First-principles data

ordered Ca₂Sb₀.₅As₀.₅ (P4/mmm, tetragonal) by DFT (LDA) -> density of electronic states g(E) within roughly 0.2 eV on either side of the Fermi level 0.479 states/eV per atom
CdSm₂Y (P4mm, tetragonal) by DFT (PBEsol) -> magnetization M 3.4 μ_B/atom
YCoZnAl₂ (I4mm, tetragonal) by DFT (LDA) -> density of electronic states g(E) within roughly 0.2 eV on either side of the Fermi level 0.764 states/eV per atom
Li₃VO₄ (I-42m, tetragonal) by LDA+U -> static εr 7; vs lab value: Li3VO4 (Pmn21): static permittivity 6.65 (powder, microwave dielectric measurement)
MoWTe4 (Pmm2) by vdW-DF3-opt2 -> calculated VBM–CBM gap 0.9 eV
CuAl₅ (P4/mmm, tetragonal) by rMS-RPBEl -> V/N 15 Å³ per atom
15R-ZnS, -1.5% uniaxial strain along [1-100] by DFT (r2SCAN) -> unit cell dimension a 3.770 Å, lattice parameter c 46.92 Å, crystal density 4.157 g/cm^3, ⟨dNN⟩ 2.324 Å, minimum first-shell distance around S 2.323 Å, maximum first-shell S–neighbour separation r_max 2.336 Å; vs lab value: unstrained ZnS (15R, R3m): a = 3.82, c = 46.8 Å (hexagonal axes); unstrained ZnS (phase not stated): density 4.08 g/cm³ (CVD material)
InGa₂Se₂ (R3m, rhombohedral) by hybrid DFT (HSE06) -> ΔEf -0.4 eV/atom
Ni₅Ag (P4/mmm, tetragonal) by optB88-vdW (remark: doubtful: it includes the strain energy of another functional's geometry) -> ΔEf 0.1 eV/atom
FeB (P-6m2, hexagonal), +2.25% biaxial strain in the (11-20) plane, other dimensions held by DFT (r2SCAN) -> ⟨dNN⟩ 2.053 Å, minimum first-shell distance around Fe 2.053 Å, maximum first-shell Fe–neighbour separation r_max 2.063 Å
NiSi₂ (Fm-3m, cubic) by GAM -> ΔEf -0.5 eV/atom; vs lab value: formation enthalpy -20.85 kcal/mol (298 K)
ordered Mg₀.₂Cd₀.₂Zn₀.₆S₀.₂Se₀.₈ (Cm, monoclinic) by DFT (PBEsol) -> electron effective mass 0.12 m0
FeCo₂Sb (I4/mmm, tetragonal), -1% biaxial strain in the (001) plane by CHGNet 0.3.0 (machine-learned potential) -> V/N 13 Å³ per atom
ordered Si₀.₅Ge₀.₁Sn₀.₄ (I-4m2, tetragonal), at 4 GPa by PBEsol0+SOC -> V/N 24 Å³ per atom
TlAlPAs (P-4m2) by r²SCAN+D3(BJ) -> V/N 25 Å³ per atom
ordered YOCl₀.₅I₀.₅ (P4mm, tetragonal), on the lattice of La2O2ClI by hybrid DFT (HSE06) -> calculated lowest direct bandgap 4.592 eV
Ti₂CuPd₅ (I4/mmm, tetragonal) by PBEsol+DMFT -> long-time d-shell moment in the paramagnet (maximum over sites) 0.521 μ_B, largest instantaneous d-shell moment m_inst 1.655 μ_B, quasiparticle mass enhancement 1.406
Ta₃AlC (Cmcm, orthorhombic), on the lattice of Ta3GaC by hybrid DFT (HSE06) -> density of electronic states g(E) within roughly 0.2 eV on either side of the Fermi level 0.290 states/eV per atom
Mo₅IrAl₂ (P-4m2, tetragonal) by DFT (r2SCAN) -> density of electronic states g(E) within roughly 0.2 eV on either side of the Fermi level 0.591 states/eV per atom
W₂Nb₅ (R-3m, rhombohedral) by MACE-MPA-0 (machine-learned potential) -> lowest optical phonon frequency at Γ (imaginary shown as negative) 121.4 cm⁻¹
ordered Hf₀.₅Zr₀.₂₅Ti₀.₂₅N (P4mm, tetragonal) by rVV10 -> density of electronic states g(E) within roughly 0.2 eV on either side of the Fermi level 0.360 states/eV per atom
chalcopyrite CuInS₂ (I-42d, tetragonal), +3% biaxial strain in the (001) plane, other dimensions held by SOGGA -> energy relative to the unstrained structure 17.05 meV/atom, mean in-plane stress (negative in compression) 4.322 GPa
VMnGa₂ (F-43m, cubic), on the lattice of VMnAl2 by rSCAN (remark: doubtful) -> calculated VBM–CBM gap 0.0 eV
Pt₂Zn₅Au (I4/mmm, tetragonal) by DFT (r2SCAN) -> V/N 15 Å³ per atom